DFT results

We ran rev-vdW-DF2 on CaMn2O4 (Pbcm) (remark: in its own antiferromagnetic order) and found that its net magnetization is 0.00 Bohr magnetons per atom.
When La4InSbS9 (P41212) is calculated with r2SCAN+rVV10, the volume per atom is 24.9 Å^3/atom. Measurements on it find a volume of 24.90 Å³/atom (293 K, diffraction).
We ran PBEsol on orthorhombic K2PdSe10 (Pbam, No. 55) and found that its volume per atom is 28.2 Å^3/atom.
We ran PBEsol on B33 HfPt (Cmcm, No. 63) and found that its formation energy per atom is -1.13 eV atom⁻¹. Experimentally, HfPt (Cmcm) has a formation enthalpy of -226 kJ/mol (experimental value quoted from Gachon et al.).